Computed values

tavorite-type FO₄PV was studied in r2SCAN+U, where its phonon entropy S_ph(50 K) equals 4.9 J/(mol K).

Within r2SCAN with HSE06 band edges, the point defect Mn_V in O₅V₂ [Cc, monoclinic] (position 4a, x/a = 0, y/b = 0.13, z/c = 0) is found to have an emission bandwidth at room temperature for hole capture by a center of charge +1 of 0.62 eV.

Within hybrid DFT (HSE06), Cl₉Cu₂K₃Rh [P-3m1, trigonal] is found to have a theoretical electronic band gap of 0.29 eV.

Within r2SCAN + spin-orbit coupling, Ta3MnRu4 [Pmmm] is found to have an orbital magnetic moment of manganese with spins along the b axis of 0.017 Bohr magnetons and a m_orb(Mn) for M ∥ c of 0.018 Bohr magnetons.

Pd₃TiZn [C2/m, monoclinic] was studied in DFT (r2SCAN), where its net spin moment equals 0.00 Bohr magnetons per atom.

Within DFT (r2SCAN), Ba₆PSn₂ [P2₁/c, monoclinic] is found to have a 3p orbital population per P atom (occupied states) of 5.0 and an occupied P 3p band centre relative to the VBM of -1.62 eV.

Gold-197 Mössbauer spectra of AuNbPtTa [P4mm, tetragonal] was studied in DFT (r2SCAN), where its quadrupole splitting ΔE_Q of Au equals -0.70 mm/s, its gold electric field gradient (V_zz) equals -6.64 ×10²¹ V/m² and its electric field gradient asymmetry η at the gold nucleus equals 0.00.

a cubic ZnS (110)/rhombohedral GeSb₂Te₄ (0001) stack was studied in r2SCAN+rVV10 with HSE06 band edges (remark: this method missed its lab check), where its ΔE_c (film relative to the substrate) equals 1.36 eV.

Within DFT (r2SCAN), MoNb₂O₉Sr₃ [P-3m1, trigonal] is found to have a T_MF of 336 K and a Curie–Weiss θ of 335 K.

Within r2SCAN+U, F₂MnO [P2₁/c, monoclinic] is found to have a 3d orbital population per Mn atom (occupied states) of 5.0, an occupied Mn 3d band centre relative to the VBM of -2.28 eV, a 2p orbital population per O atom (occupied states) of 3.9, an occupied O 2p band centre relative to the VBM of -5.80 eV, a 2p orbital population per F atom (occupied states) of 5.7 and an occupied F 2p band centre relative to the VBM of -4.06 eV.

Within r2SCAN + spin-orbit coupling, Hf₂N₂Se [P6₃/mmc, hexagonal] (remark: The undoped crystal's own electrons and holes change the coefficient by 10 μV/K or more up to 10¹⁸ per cm³ at 900 K, and the second set's often at heavier doping and lower temperature too. Those values hang on the gap, and on giving electrons and holes the same relaxation time. r2SCAN usually makes a gap too narrow. HSE06 gives these bands a gap of 1.42 eV) is found to have a S_undoped(600 K) with DOS scattering of -23 μV K⁻¹.

Iridium-193 Mössbauer spectra of Ga₄IrNiSr₂ [Amm2, orthorhombic] was studied in DFT (r2SCAN), where its quadrupole splitting ΔE_Q of Ir equals 2.97 mm/s, its iridium electric field gradient (V_zz) equals 19.0 ×10²¹ V/m² and its electric field gradient asymmetry η at the iridium nucleus equals 0.27.

Mn2Pd5Au [Pbam] was studied in DFT (r2SCAN), where its gold electric field gradient (V_zz) equals -8.20 ×10²¹ V/m² and its electric field gradient asymmetry η at the gold nucleus equals 0.20.

Within DFT (r2SCAN), AuO₆Pt₂Zn [Cmmm, orthorhombic] is found to have a gold electric field gradient (V_zz) of 33.4 ×10²¹ V/m² and an electric field gradient asymmetry η at the gold nucleus of 0.19.

Mn₃Na₄Se₈Zr [R-3m, rhombohedral] was studied in r2SCAN + spin-orbit coupling, where its m_orb(Mn) for M ∥ c equals 0.019 Bohr magnetons, its m_orb(Zr) for M ∥ c equals 0.005 Bohr magnetons and its orbital magnetic moment of manganese with spins along the a axis equals 0.018 Bohr magnetons.

Within GW (G0W0 from r2SCAN), Al₂Fe₃Si₃ [P-1, triclinic] is found to have a theoretical direct gap E_g^dir of 0.55 eV, a quasiparticle renormalization factor Z at the VBM of 0.72 and a renormalisation factor Z at the conduction-band minimum of 0.67. In the lab, it shows a band gap of 0.18 eV (polycrystal, Arrhenius plot of resistivity).

The point defect Alᵢ in B1 AlN was studied in r2SCAN with HSE06 band edges (remark: further charges may be stable), where its unpaired electron count at charge -2 equals 1.

Within r2SCAN+rVV10, HgRbSmTe₃ [Cmcm, orthorhombic] is found to have an absolute value of eQV_zz/h at the mercury nucleus of 117 MHz and a highest Hg NQR frequency of 62.2 MHz.

Within DFT (r2SCAN), nickel-boron-phosphorus glass (48 at.% Ni, 29 at.% B and 23 at.% P) (remark: a learned potential made the glass) is found to have a mean number of nearest neighbours of 8.930 and a mean bond length of 2.267 Å.

Within HSE06+D3, delafossite CuFeO2 [R-3m] is found to have a spin moment per Fe atom of 4.04 Bohr magnetons. In experiments on CuFeO2 (R-3m), the ordered moment is 4.4 μB (delafosite, for Fe).

perovskite BaS₃U was studied in r2SCAN+rVV10, where its barium electric field gradient (V_zz) equals -4.45 ×10²¹ V/m², its electric field gradient asymmetry η at the barium nucleus equals 0.24, its absolute value of eQV_zz/h at the barium nucleus equals 25.4 MHz and its highest Ba NQR frequency equals 12.8 MHz.

Within DFT (r2SCAN), gold-197 Mössbauer spectra of AgAuLa₂ [P2₁/m, monoclinic] is found to have a quadrupole splitting ΔE_Q of Au of 1.22 mm/s, a gold electric field gradient (V_zz) of 10.5 ×10²¹ V/m² and an electric field gradient asymmetry η at the gold nucleus of 0.77.

rock-salt AgBr [Fm-3m] (on the r2SCAN structure) was studied in G0W0 from PBE, where its theoretical direct gap E_g^dir equals 3.72 eV. As measured, AgBr (phase not stated) has a smallest direct gap of 4.44 eV (4.2 K, exciton peak plus binding energy, optical absorption).

Within r2SCAN+rVV10, Br₅Cs₂INb [I4mm, tetragonal] is found to have an average Bader volume of Cs of 37.4 Å^3, an average Bader volume of Nb of 13.6 Å^3, an average Bader volume of I of 44.3 Å^3 and an average Bader volume of Br of 37.5 Å^3.

Within DD-RSH-CAM, the point defect Tiᵢ in monoclinic O₂Zr is found to have an emission bandwidth at room temperature for hole capture by a center of charge +3 of 0.78 eV.

Within DFT (r2SCAN), CaP₄Rh₆ [P-6m2, hexagonal] (remark: metallic, and in good metals electrons carry most of the heat) is found to have a Pugh's ductility index (B/G) of 3.99 and an amorphous limit of the lattice thermal conductivity of 1.0 W/(m K).

Within HSE06 + spin-orbit coupling, mobile electrons in B₄Ca₃H₁₂O₃ [Cmc2₁, orthorhombic] is found to have a 300 K Seebeck coefficient when doped to 1e+21 carriers per cubic centimeter of -30 μV K⁻¹.

Within DFT (r2SCAN), AuGaSn [P-1, triclinic] is found to have a gold electric field gradient (V_zz) of -7.85 ×10²¹ V/m², an electric field gradient asymmetry η at the gold nucleus of 0.84, an absolute value of eQV_zz/h at the gold nucleus of 104 MHz and a highest Au NQR frequency of 57.6 MHz.

Within r2SCAN+rVV10 with HSE06 band edges, a cubic GaSb (100)/tetragonal InGaSb₂ (001) [zincblende (100)] stack, lattice match 4 (remark: not checked against measurements) is found to have a ΔE_v (film relative to the substrate) of -0.06 eV.

Within DFT (r2SCAN), Pt₄Sc₃Y [P4/mmm, tetragonal] is found to have a platinum electric field gradient (V_zz) of 4.52 ×10²¹ V/m² and an electric field gradient asymmetry η at the platinum nucleus of 0.42.

Within r2SCAN+rVV10, P63/mmc CuS(0001) on Pnma NiSi(011) is found to have an interface separation energy of 1.62 J m-2, a shortest film–substrate distance of 2.20 Å and a contact potential difference V_CPD of 0.92 eV.

Within r2SCAN with HSE06 band edges, the point defect Si_Al in AlCOSc [P6₃mc, hexagonal] (in the growth regime where the defect forms most readily) (remark: further charges may be stable) is found to have a defect formation energy at mid-gap of 0.10 eV.